DFT results

compound & space group & system & experimental value & theory & remark & result \\
\hline
tetragonal strontium tin oxide Sr$_2$SnO$_4$ & #138 & potassium at the strontium position, 1 in every 8 substituted & undoped Sr2SnO4 (Cmce): optical gap 4.6 eV (roughly, at an unstated temperature, by optical absorption) & HSEsol & - & calculated maximum bandgap in the neighbourhood of the Fermi energy 3.978 eV; calculated E$_{LUMO}$ − E$_{HOMO}$ 0.032 eV; total magnetic moment per cell 1 Bohr magnetons; highest spin moment of any atom 0.359 Bohr magnetons \\
Y5Ag & P4/mmm & - & - & PBEsol & - & ΔE$_f$ -0.08 eV atom⁻¹ \\
monoclinic CaGe$_2$O$_5$ & - & tin at the calcium position, 1 in every 4 substituted & - & vdW-DF2 & doubtful: it includes the strain energy of another functional's geometry & substitutional energy 5.19 eV \\
monoclinic magnesium zirconium titanium oxide MgZrTiO$_5$ & #12 & - & - & rigid-ion Morse (force field) & - & G$_{VRH}$ 71.54 GPa; Young's modulus E in the Hill approximation 186.9 GPa; VRH Poisson's ratio 0.306; v$_L$ (polycrystal) 8.049 km/s; isotropic aggregate V$_S$ 4.254 km/s; Debye temperature from elastic constants 605.6 K \\
intermetallic V$_2$W$_5$ & - & thin film exposing the (001) face, ~14 Å slab cut parallel to the {310} planes of the cubic parent structure & - & PBEsol & - & calculated E$_g$ 0.00 eV \\
monoclinic platinum zinc lead antimonide Pt$_6$Zn$_2$Pb$_3$Sb & #6 & - & - & r2SCAN & - & ΔE$_f$ -0.37 eV atom⁻¹ \\
Mo2SSeTe2 & No. 8 & 2D sheet, 3L & - & rVV10 & - & direction-averaged hole mass m$_h$ (harmonic mean) 1.632 m_e \\
rhombohedral yttrium cobalt nickel oxide Y$_2$CoNiO$_6$ & #148 & neutral cobalt antisite on the yttrium site, pure-element reservoirs, 40-atom supercell & - & PBEsol & doubtful & formation enthalpy 7.64 eV \\
TaRhCu4 & F-43m & Fe substituting for Rh, 1 in 4 & - & HSE06 & doubtful: it includes the strain energy of another functional's geometry & substitutional energy 2.02 eV \\
trigonal ordered Rb$_{0.5}$K$_{2.5}$P & #156 & - & - & PET-OMAD-S (machine-learned potential) & - & bulk modulus K 14 GPa \\
rhombohedral intermetallic Ag$_5$In & #155 & cadmium at the indium position, 1 in every 4 substituted & - & r²SCAN+D4+SOC & doubtful: it includes the strain energy of another functional's geometry & substitutional energy 0.04 eV \\
orthorhombic Ga$_5$NAs$_4$ & #44 & (100) slab, 7.7 Å thick film & - & HSE06 & - & calculated E$_g$ 2.03 eV \\
tetragonal titanium tantalum niobium carbide TiTa$_2$NbC$_4$ & #119 & - & - & PET-OMat-S (machine-learned potential) & - & bulk modulus K 295 GPa \\
tetragonal barium platinum arsenide BaPt$_2$As$_2$ & #139 & (100) slab, 4.5 Å thick film & - & HSEsol & - & electronic DOS in a window of about ±0.2 eV centered on the Fermi energy 0.730 states/eV per atom \\
Hf3Zr2C2N3 & I4mm & (110) surface, 4.6 Å film & - & r2SCAN & - & calculated E$_g$ 0.00 eV \\
cubic potassium sodium phosphide KNa$_2$P & #225 & (110) slab, 5.1 Å thick film & - & LAK & doubtful: it includes the strain energy of another functional's geometry & surface energy 0.31 J m-2 \\
monoclinic Cd$_3$SeTe$_2$ & #9 & (010) slab, 13.5 Å thick film & - & PBEsol & - & calculated E$_g$^dir 1.108 eV \\
cubic chromium silver zinc sulfide Cr$_4$AgZnS$_8$ & #216 & - & - & HSE06 & - & highest spin moment of any atom 2.911 Bohr magnetons \\
SrPb2Zr3F18 & Immm & - & - & r2SCAN & - & energy of mixing ΔE$_{mix}$ (reference states: SrZrF$_6$ and PbZrF$_6$, both in space group Fm$\bar{3}$m) 0.135 meV per atom \\
tetragonal intermetallic RhPdGa & #107 & - & - & LDA & - & electronic DOS in a window of about ±0.4 eV centered on the Fermi energy 0.693 states/eV per atom \\
Sr3In4Ge2 & C2/m & (010) surface, 6.9 Å film & - & r2SCAN & - & surface energy 0.75 J m-2 \\
monoclinic scandium palladium germanide Sc$_3$Pd$_2$Ge$_4$ & #12 & neutral vacant scandium site (13-fold site), cell size N$_{atoms}$ = 27 & - & r2SCAN & - & electronic DOS in a window of about ±0.4 eV centered on the Fermi energy 0.444 states/eV per atom \\
monoclinic nickel vanadium oxide NiVO$_4$ & #15 & (110) slab, 9.0 Å thick film & - & PBEsol & - & magnetization M 0.17 μ_B/atom \\
Ga8As3Sb5 & P1 & neutral As vacancy (site 1 of 3), 32-atom cell & - & r2SCAN & - & average nearest-neighbor outward relaxation at the defect site -0.185 Å; largest host-atom relaxation distance 0.806 Å \\
monoclinic AgCsTeS$_3$ & #14 & (001) slab, 12.2 Å thick film & - & HISS+SOC & - & EA 4.45 eV \\
orthorhombic magnesium platinum sulfide Mg$_2$PtS$_4$ & #74 & - & - & MS2 & doubtful: it includes the strain energy of another functional's geometry & ΔE$_f$ -0.96 eV atom⁻¹ \\
rhombohedral Y$_2$GeCl$_2$ & #166 & - & - & HSE12s & - & effective mass of electrons 0.34 m_e \\
orthorhombic Ti$_2$GeO$_6$ & #21 & - & - & PBEsol & - & ΔE$_f$ -2.59 eV atom⁻¹ \\
Pu2Ni2Sn & P4/mbm & (100) surface, 7.0 Å film & - & PBEsol & not the ground state & magnetization M 2.11 μ_B/atom \\
TiAl3-type Pd3In & I4/mmm & Re substituting for Pd (site 2 of 2), 1 in 24 & - & r²SCAN+SOC & - & substitutional energy 2.76 eV \\
tetragonal intermetallic Ti$_4$WMn$_5$ & #123 & (110) slab, 8.3 Å thick film & - & r2SCAN & doubtful & calculated E$_g$ 0.00 eV \\
Zr2TiRuN4 & P21/m, No. 11 & (100) surface, 10.2 Å thick film & - & HSE06 & - & WF 4.37 eV \\